First-principles data

- La2CaTiO6 in R-3, on the lattice of La2PbTiO6: HSE12s calculated band gap 5.0 eV
- Zn4SSe3 in P3m1, No. 156, -0.5% biaxial strain in the (0001) plane: RS-DDH calculated band gap 2.7 eV
- InGa2Al2P5 in Imm2, No. 44, on the lattice of InGa2Al2As5: DFT-LDA calculated band gap 1.2 eV
- WSTe in R3m, No. 160: HSE06+D3(BJ) calculated band gap 1.1 eV
- Rb2TaSBr5 in I4mm: DD-r2SCANH calculated band gap 4.0 eV
- Zn3Al2S5Se in R3, No. 146, -0.5% biaxial strain in the (0001) plane: DFT-LDA calculated band gap 2.1 eV
- MgSrZn2O4 in I-42m, No. 121: LDA (VWN) calculated band gap 1.4 eV
- CsCdHgGaSe4 in C2, No. 5: HSE06 hybrid DFT calculated band gap 2.1 eV
- Sc3NiIn2 in P4/mmm: HSE06 hybrid DFT calculated band gap 0.0 eV
- ScInZnSe3 in Cmcm, No. 63: HSE06 hybrid DFT calculated band gap 1.8 eV
- Mg3ZnSe4 in P-43m, No. 215, at 10 GPa: HSE06 hybrid DFT calculated band gap 3.8 eV
- CuAlSe2 in P42/m: r2SCAN meta-GGA calculated band gap 2.7 eV; vs measured: CuAlSe2 (I-42d): band gap 2.67 eV (295 K)